hexagonal close-packed Ni by EAM (force field) → atomic volume 10.7 Å³/atom [experiment: Ni (Fm-3m): volume 10.94 Å³/atom (diffraction)]
GaAl2SbAs2 (space group P3m1) by DFT-PBE → atomic volume 25.8 Å³/atom
Dy6Co6P17 (space group I-43m) by DFT-PBE → atomic volume 16.8 Å³/atom
BiGaO3 (space group P63/mmc) by DFT-PBEsol → atomic volume 13.5 Å³/atom
monoclinic NbW₃Se₅Te₃ (space group #8), +2% equibiaxial strain in (100) by PBE+D3(BJ) → atomic volume 22.3 Å³/atom
monoclinic InGaAl₂N₄ (space group #8), -1% equibiaxial strain in (001) by SevenNet-0 (machine-learned potential) → atomic volume 12.1 Å³/atom
hexagonal CrTi₆C₄Si (space group #187) by PET-OMat-S (machine-learned potential) → atomic volume 12.1 Å³/atom
orthorhombic LuGaSn (space group #74) by DFT-PBE → atomic volume 23.3 Å³/atom
hexagonal La₂LuAlO₆ (space group #187) by DFT-PBE → atomic volume 15.1 Å³/atom
L12 PdCu₃ (space group #221) by PET-MAD-S 1.6 (machine-learned potential) → atomic volume 12.4 Å³/atom [experiment: volume 12.56 Å³/atom (diffraction)]
orthorhombic Ti₂CuAl (space group #65), uniaxial [100] strain of +2.4% by PET-OMat-S (machine-learned potential) → atomic volume 15.3 Å³/atom
orthorhombic HfGeTa₂O₈ (space group #25) by r2SCAN+rVV10 → atomic volume 11.5 Å³/atom
Ti5SiN8 (space group I-4), +2% uniaxial strain along [100] by DFT-PBE → atomic volume 12.3 Å³/atom
cubic ordered Sn₀.₁₂₅Si₀.₈₇₅ (space group #215), uniaxial [110] strain of +1% by DFT-PBEsol → atomic volume 21.7 Å³/atom
MoSi2-type AlAu₂ by revPBE → atomic volume 17.2 Å³/atom
Ga3AlO6 (space group Cm), at 4 GPa by DFT-PBE → atomic volume 10.5 Å³/atom